hexagonal MnHf2O3 (No. 190)
functional: DFT-r2SCAN
mean atomic volume: 12.1 Å^3/atom

Y2CF2 (P-3m1)
functional: PET-MAD-S 1.6+D3(BJ) (machine-learned potential)
mean atomic volume: 14.7 Å^3/atom

CdHg4S2Se3 (Cm)
functional: DFT-r2SCAN
mean atomic volume: 28.1 Å^3/atom

monoclinic Al2Au6Pd3Ni5 (No. 5)
functional: EAM (force field)
mean atomic volume: 14.8 Å^3/atom

Ta (Fd-3m)
functional: MACE-MPA-0 (machine-learned potential)
mean atomic volume: 18.9 Å^3/atom
expt.: Ta (P-421m): volume 18.41 Å³/atom (diffraction)

LiIn2BiS2 (I-4m2)
functional: optB88-vdW
mean atomic volume: 28.0 Å^3/atom

tetragonal calcium indium sulfide (No. 97)
functional: PET-MAD-S 1.6+D3(BJ) (machine-learned potential)
mean atomic volume: 24.0 Å^3/atom
expt.: CaIn2S4 (Fd-3m): volume 22.33 Å³/atom (diffraction)

cubic Zr4As3N (No. 221)
functional: DFT-r2SCAN
mean atomic volume: 18.5 Å^3/atom